1. rhombohedral BaZn6Al2 in R-3m: r2SCAN atomic volume 19.0 Å³/atom
2. trigonal BiCrCl6 in P-31c: r2SCAN+rVV10 atomic volume 26.5 Å³/atom
3. rhombohedral Co2(CN2)3 in R-3c: r2SCAN atomic volume 9.7 Å³/atom
4. tetragonal Mg2Ni4GeO8 in I4/mmm: PBEsol atomic volume 9.5 Å³/atom
5. cubic CrCl in Fm-3m: r2SCAN+U atomic volume 20.3 Å³/atom
6. Cs2HfTe3 in C2/m: PBE atomic volume 55.2 Å³/atom
7. Ti3Sb2Te in P63/mmc: r2SCAN atomic volume 22.4 Å³/atom
8. KAlF4 in P4/mmm: r2SCAN atomic volume 13.7 Å³/atom [experiment: KAlF4 (P4/mbm): volume = 13.06 Å³/atom (diffraction)]
9. Bi4O7 in P21: r2SCAN atomic volume 15.7 Å³/atom [experiment: Bi4O7 (P-1): volume = 15.47 Å³/atom (diffraction)]
10. hexagonal EuSi2 (europium disilicide) in P6/mmm: r2SCAN atomic volume 20.4 Å³/atom [experiment: volume = 21.24 Å³/atom (diffraction)]
11. tetragonal MnCoZnAs in I4_1/amd: r2SCAN atomic volume 14.4 Å³/atom
12. orthorhombic CsAuTe in Pnma: HSEsol atomic volume 40.3 Å³/atom [experiment: CsAuTe (Pmma): volume = 39.55 Å³/atom (diffraction)]
13. AgCd2GaTe4 in I-4: HSE06 atomic volume 33.1 Å³/atom
14. zircon-type cerium(IV) orthosilicate: r2SCAN atomic volume 12.7 Å³/atom [experiment: volume = 12.49 Å³/atom (diffraction)]
15. triclinic MnFeRe2O8 in P-1: r2SCAN+U atomic volume 11.1 Å³/atom
16. monoclinic Tl2ScS2Cl in P2_1/m: r2SCAN atomic volume 26.1 Å³/atom